DFT (PBEsol) gives Cd2Sb2O7 (Fd-3m) (-3% biaxial strain in the (001) plane) a computed bandgap of 0.49 eV. optB88-vdW gives FeB-type ZrSi (biaxial ε∥ = -0.75%, (010) plane) a computed bandgap of 0.00 eV. When unstrained ZrSi (B27, Pnma) is measured, the band gap is 0 eV (metallic, no gap). DFT (LDA) gives an atomically thin sheet of TiSiTe (cell parameters taken from ZrSiTe) a computed bandgap of 0.00 eV. DFT (PBEsol) predicts that Al₂InSc₂N₅ (C2/m) (biaxial ε∥ = -1%, (010) plane) has a computed bandgap of 1.68 eV. GW (G0W0 from LDA) predicts that CuPt-ordered InAlP2 (R3m) (+2.25% uniaxial strain along [11-20]) has a computed bandgap of 1.90 eV. In the lab, Al0.5In0.5P (alloy, F-43m) shows a smallest direct gap of 2.61 eV (film, 6e+17 carriers per cm³, p-type cladding layer in laser structure, photoreflectance). HSE06@PBE gives ZnCdSe₂ (P3m1) (-2% [11̄00] uniaxial strain) a computed bandgap of 1.57 eV. In experiments on unstrained ZnCdSe2 (alloy, F-43m), the band gap is 2.1 eV (experimental value quoted from Adachi's 2009 compilation). PBE+D3(BJ) predicts that InTe (P6̄m2) has a computed bandgap of 0.22 eV. Experiment gives InTe (tetragonal TlSe-type, I4/mcm) a band gap of 0.4 eV (77 K, scanning tunnelling spectroscopy). GW (G0W0 from LDA) gives BaTiO3 (Amm2) a computed bandgap of 4.10 eV. When BaTiO3 (tetragonal, P4mm) is measured, the band gap is 3.2 eV. MS2 gives perovskite SnBaO₃ a computed bandgap of 1.13 eV. In the lab, it shows a band gap of 3.15 eV (powder, diffuse reflectance). rev-vdW-DF2 gives h-BN (P6₃/mmc) (biaxial ε∥ = -2.4%, (0001) plane) a computed bandgap of 3.68 eV. Experimentally, unstrained BN (h-BN, P63/mmc) has a band gap of 6.1 eV. PBE0@PBE gives WMoS2Te2 (P3m1) a computed bandgap of 1.14 eV. PBE0 predicts that SnPbCs₂Br₆ (P4/mmm) (+2.4% [100] uniaxial strain) has a computed bandgap of 2.43 eV. DFT (PBE) predicts that Ag₂As₂S₃Te₃ (Cm) ((001) biaxial strain, ε∥ = +1%, ε⊥ = 0) has a computed bandgap of 0.00 eV. HSE06@PBE gives Zr₂SrBaO₆ (Imm2) a computed bandgap of 5.42 eV. DFT (PBEsol) gives Lu₄P₂O₃ (P6̄m2) (cell parameters taken from La₄P₂O₃) a computed bandgap of 0.00 eV. PBE0@PBE gives WMoS₄ (P6̄m2) a computed bandgap of 2.08 eV. When WMoS4 (alloy, P63/mmc) is measured, the band gap is 1.4 eV (photoluminescence at ambient conditions). DFT (r2SCAN) predicts that GaRu2Al (Fm-3m) (on the lattice of GaNi2Al) has a computed bandgap of 0.00 eV. GW (G0W0 from LDA) gives B1 NaI (-1.5% [111] uniaxial strain) a computed bandgap of 5.58 eV. Experiment gives unstrained NaI (Fm-3m) a band gap of 5.86 eV. DFT (PBE) gives beta-Si3N4 (P63/m) (started as P63) a computed bandgap of 4.21 eV. In the lab, Si3N4 (amorphous) shows a band gap of 5.0 eV (stoichiometric). hybrid DFT (HSE06) predicts that In₄SbP₃ (P4̄3m) (cell parameters taken from In₄SbAs₃) has a computed bandgap of 0.55 eV. hybrid DFT (HSE06) predicts that Cd2Hg2SeTe3 (Cm) has a computed bandgap of 0.25 eV. HSEsol gives Cd2SeS (P-4m2) (+1.5% biaxial strain in the (001) plane) a computed bandgap of 1.51 eV. HSE06@PBE gives Al₂PSb (R3m) (-1% [0001] uniaxial strain) a computed bandgap of 1.01 eV. PBE+U predicts that TiZrPb₂O₆ (P4/mmm) has a computed bandgap of 2.02 eV.